Simulation summary

zinc-blende AlAs (F-43m), (110) surface, 18.1 Å film / HSEsol / calculated smallest direct gap: 2.180 eV [experiment: bulk AlAs (zincblende, F-43m): smallest direct gap = 3.14 eV (300 K, transmission)]
galena (PbS) (Fm-3m) / HSE06 / calculated smallest direct gap: 1.009 eV [experiment: smallest direct gap = 0.41 eV (rocksalt, 300 K)]
CdZnTe2(11-20) (R3m, No. 160), d_slab = 4.5 Å / PBE0@PBE / calculated smallest direct gap: 3.529 eV
MgCdHg3S5(1 0 0) (Imm2, No. 44), d_slab = 8.3 Å / PBE0 / calculated smallest direct gap: 2.700 eV
SnSi3(11-20) (R3m, No. 160), H-capped slab of thickness 12.2 Å / rVV10 / calculated smallest direct gap: 0.931 eV
GeSb2Te4 (R3m, No. 160), sheet, 1 layer thick / r2SCAN / calculated smallest direct gap: 0.622 eV
Ga2TeSe (R3m, No. 160), sheet, N = 2 layers / rSCAN / calculated smallest direct gap: 1.399 eV [experiment: GaTe0.5Se0.5 (alloy, monoclinic, C2/m): band gap = 1.8 eV (nanostructure, photoluminescence)]
Na2ThF6(10-10) (P-62m, No. 189), d_slab = 15.6 Å / r²SCAN+D4 / calculated smallest direct gap: 7.222 eV
Pb4TeSSe2 (I4/mmm), (100) surface, 6.2 Å film / PBEsol / calculated smallest direct gap: 1.022 eV
Ga2AlN3(11-20) (P3m1, No. 156), d_slab = 9.5 Å / PBE0@PBE / calculated smallest direct gap: 3.925 eV [experiment: Ga2AlN3 (alloy, P63mc): band gap = 4.09 eV (film, photoluminescence peak)]
Li3PS4(1 0 0) (I-42m, No. 121), d_slab = 13.9 Å / PBEsol / calculated smallest direct gap: 2.159 eV
MgCdZn3Se5 (R3m), (11-20) surface, 8.2 Å film / WC / calculated smallest direct gap: 1.924 eV
B2AsSb (P3m1, No. 156) / PBEsol / calculated smallest direct gap: 0.959 eV
InGaN2(11-20) (P3m1, No. 156), d_slab = 8.4 Å / PBEsol / calculated smallest direct gap: 0.759 eV [experiment: In0.5Ga0.5N (alloy, wurtzite, P63mc): band gap = 1.75 eV (film, 295 K, optical absorption)]
beta-Ga2O3(1 0 0), d_slab = 12.1 Å / HSE06@PBE / calculated smallest direct gap: 3.649 eV [experiment: bulk Ga2O3 (β, C2/m): smallest direct gap = 4.9 eV (ARPES)]
HfSSe (P3m1, No. 156), sheet, N = 4 layers / HSE06 / calculated smallest direct gap: 2.298 eV
3C-SiC (F-43m), (110) surface, 9.3 Å film, hydrogen-capped / PBE / calculated smallest direct gap: 2.021 eV [experiment: bulk SiC (cubic, F-43m): smallest direct gap = 6.0 eV (300 K)]
ZnF2, (001) film, about 8 Å thick, with Mg for the outermost Zn / HSE06@PBE / calculated smallest direct gap: 6.937 eV
HfTiO4(1 0 0) (I-4m2, No. 119), d_slab = 7.8 Å / PW91 / calculated smallest direct gap: 3.298 eV
Sb4S5Se (Cm) / HSE06@PBE / calculated smallest direct gap: 0.354 eV
TaAs2 (C2/m, No. 12) / HSE06 (remark: doubtful: the gap is so narrow that the bands may be crossed or inverted) / calculated smallest direct gap: 0.490 eV
AlTaO4 (C2/m, No. 12) / PBE0@PBE / calculated smallest direct gap: 6.941 eV
rhombohedral BiI3 (R-3, No. 148), sheet, N = 2 layers / HSE06@PBE / calculated smallest direct gap: 3.205 eV [experiment: bulk BiI3 (R-3): smallest direct gap = 1.96 eV (single crystal, spectroscopic ellipsometry)]
2H-WSSe, sheet, 1 layer thick / PBE0@PBE / calculated smallest direct gap: 2.986 eV [experiment: WSSe (alloy, P63/mmc): optical gap = 1.77 eV (1 layer, micro-photoluminescence peak)]